First-principles data

Within PBE+D4, GaP [R-3m, #166] (under biaxial strain of -1% in the (11-20) plane) is found to have a directionally averaged hole effective mass (harmonic mean) of 0.224 m_e, an elastic strain energy of 2.254 meV per atom and a mean in-plane stress σ$_{∥}$ (positive = tensile) of -1.866 GPa. Experimentally, unstrained GaP (F-43m) has a hole mass of 0.5 m_e (298 K).

Within PBE+D3(BJ), tetragonal SnBaF4 (remark: doubtful) is found to have a directionally averaged hole effective mass (harmonic mean) of 2.150 m_e.

Within GGA-PBEsol, SiGe$_{2}$N$_{4}$ [P2$_{1}$/m, #11] is found to have a directionally averaged hole effective mass (harmonic mean) of 1.469 m_e.

Within r²SCAN, SnHfLaNaO$_{6}$ [I-4, #82] ([110] axis strained uniaxially by +1.6%) (remark: doubtful) is found to have a directionally averaged hole effective mass (harmonic mean) of 1.822 m_e.

Within LAK, orthorhombic CsPbBr3 [Pnma] is found to have a directionally averaged hole effective mass (harmonic mean) of 1.610 m_e. When it is measured, the hole mass is 0.26 m_e (angle-resolved photoelectron spectroscopy).

Within GGA-PBE, LuCsF$_{4}$ [R-3m, #166] is found to have a directionally averaged hole effective mass (harmonic mean) of 3.351 m_e.

Within GGA-PBE, SnTi$_{2}$Sr$_{3}$O$_{9}$ [P4/mmm, #123] (remark: doubtful) is found to have a directionally averaged hole effective mass (harmonic mean) of 1.189 m_e.

Within PBE+D3(BJ), PtSn$_{2}$S$_{5}$Se [P3m1, #156] ([0001] axis strained uniaxially by +0.5%) (remark: doubtful) is found to have a directionally averaged hole effective mass (harmonic mean) of 1.126 m_e.

MgGe2ZrO5 [P3m1] (+1.5% biaxial strain in the (0001) plane) was studied in rVV10, where its directionally averaged hole effective mass (harmonic mean) equals 4.441 m_e, its elastic strain energy equals 5.037 meV per atom and its mean in-plane stress σ$_{∥}$ (positive = tensile) equals 3.434 GPa.

Cd5S4Se [R3m] (+1.6% biaxial strain in the (10-10) plane) was studied in PBE+D3, where its directionally averaged hole effective mass (harmonic mean) equals 0.315 m_e.

GaSc$_{3}$O$_{6}$ [R3, #146] (under 8 GPa pressure) was studied in GGA-PBE (remark: doubtful), where its directionally averaged hole effective mass (harmonic mean) equals 1.374 m_e.

Within GGA-PBE, MgSiN$_{2}$ [R3m, #160] (under biaxial strain of +3% in the (0001) plane) (remark: doubtful) is found to have a directionally averaged hole effective mass (harmonic mean) of 0.821 m_e.

PbAg$_{2}$O$_{2}$ [C2/c, #15] (under biaxial strain of +1.5% in the (001) plane) was studied in GGA-PBE (remark: doubtful), where its directionally averaged hole effective mass (harmonic mean) equals 1.062 m_e.

Within GGA-PBEsol, 8H-SiC [P63mc] (-4.5% uniaxial strain along [0001], other dimensions held) is found to have a directionally averaged hole effective mass (harmonic mean) of 0.534 m_e, an elastic strain energy of 39.26 meV per atom and an applied uniaxial stress (σ > 0 for tension) of -26.69 GPa. In the lab, unstrained SiC (phase not stated) shows a hole mass of 1 m_e.

bayerite (H$_{3}$AlO$_{3}$) (under biaxial strain of -2% in the (100) plane) was studied in PBE+D3(BJ), where its directionally averaged hole effective mass (harmonic mean) equals 1.387 m_e, its elastic strain energy equals 4.861 meV per atom and its mean in-plane stress σ$_{∥}$ (positive = tensile) equals -4.902 GPa.

Within GLLB-SC, rhombohedral TiBaO$_{3}$ (ε$_{biax}$ = +2% in the (0001) plane, all other strains zero) is found to have a directionally averaged hole effective mass (harmonic mean) of 1.733 m_e.